Calculated properties

Co2NiPt3 [#1] by DFT (r2SCAN) → volume 13.4 Å³/atom
As3Rh4SbZr4 [#215] by hybrid DFT (HSE06) → volume 18.9 Å³/atom
wurtzite zinc sulfide [#186] by hybrid DFT (HSE06) → volume 19.9 Å³/atom; vs experiment: volume = 19.81 Å³/atom (diffraction)
ILaPt [#164] by HSE06+D3 → volume 32.7 Å³/atom
FeGeNb [#62] by r2SCAN+rVV10 → volume 14.0 Å³/atom
SnC7 [P-43m] by DFT (PBEsol) → volume 8.0 Å³/atom
As2Ga6NP2Sb [#6] by PET-OMAD-S (machine-learned potential) → volume 20.4 Å³/atom
HfO4Sn [#30] by hybrid DFT (HSE06) → volume 12.0 Å³/atom
AgInSn [#216] by r2SCAN-L → volume 25.3 Å³/atom
half-Heusler BiCoZr by DFT (PBEsol) → volume 19.3 Å³/atom
Ga2Se3TeZn [#5] by DFT (r2SCAN) → volume 25.9 Å³/atom
FIPb [#129] by vdW-DF-cx → volume 26.1 Å³/atom; vs experiment: volume = 26.33 Å³/atom (293 K, diffraction)
AuAlS2 [Ibam] by rev-vdW-DF2 → volume 21.4 Å³/atom
CNSiTi4 [#36] by DFT (LDA) → volume 11.8 Å³/atom
AgCu4Pt3 [#25] by DFT (PBEsol) → volume 13.5 Å³/atom
lanthanum diselenide [#71] by DFT (PBEsol) → volume 28.3 Å³/atom
NO2Ti6 [#136] by MACE-MPA-0 (machine-learned potential) → volume 12.3 Å³/atom
Ni2YZn4 [#139] by DFT (r2SCAN) → volume 14.5 Å³/atom
Ga4LuNi2Sc [#38] by PET-OMat-S (machine-learned potential) → volume 16.2 Å³/atom
CuLuPbSe3 [#63] by WC → volume 22.9 Å³/atom
ordered Mo0.5W0.5Pt [#12] by EAM (force field) → volume 16.4 Å³/atom
Ti2IrCo2PtAl2 [P-4m2] by DFT (PBEsol) → volume 13.4 Å³/atom
PtSeTe [P21/m] by DFT (PBEsol) → volume 22.1 Å³/atom
ordered In0.6Ga0.4Sb [#119] by DFT (PBEsol) → volume 32.1 Å³/atom